Computed values

orthorhombic MgSnN$_2$ (magnesium tin nitride) (Pmc2$_1$); HSE06; theoretical band-gap energy 2.13 eV [observed: MgSnN2 (alloy, Fm-3m): band gap = 2.3 eV]
monoclinic Na$_2$CoGaO$_4$ (Pc); HSE06; theoretical band-gap energy 3.25 eV
MgIn2Cl4 (Pbam); HSE06; theoretical band-gap energy 2.22 eV
orthorhombic K$_2$LiSb (Cmcm); HSE06; theoretical band-gap energy 1.43 eV
NaLiZnTe2 (P2/m); G0W0 with spin-orbit coupling; theoretical band-gap energy 2.65 eV
Co3Pt (Pm-3m); r2SCAN; theoretical band-gap energy 0.00 eV
hexagonal Zr$_5$Sb$_4$ (P6$_3$/mcm); r2SCAN; theoretical band-gap energy 0.00 eV
orthorhombic lanthanum dititanate (Cmc2$_1$); G0W0 with spin-orbit coupling; theoretical band-gap energy 4.78 eV [observed: La2Ti2O7 (P21): optical gap = 4.0 eV]
triclinic In$_4$Sn$_3$O$_{12}$ (P$\bar{1}$); r2SCAN+rVV10; theoretical band-gap energy 1.82 eV [observed: In4Sn3O12 (alloy, R-3): optical gap = 3.8 eV (film, UV absorption edge)]
Cu2FeO2(BO3) (P21/c); r2SCAN+U; theoretical band-gap energy 1.69 eV
CuAu-ordered InGaP$_2$; HSE06; theoretical band-gap energy 1.76 eV [observed: InGaP2 (alloy, F-43m): band gap = 1.9 eV (295 K)]
BaSbO3 (Fm-3m); GW (G0W0 from r2SCAN); theoretical band-gap energy 1.71 eV [observed: smallest direct gap = 2.54 eV (breathing-distorted cubic perovskite, powder, 300 K, diffuse reflectance spectroscopy)]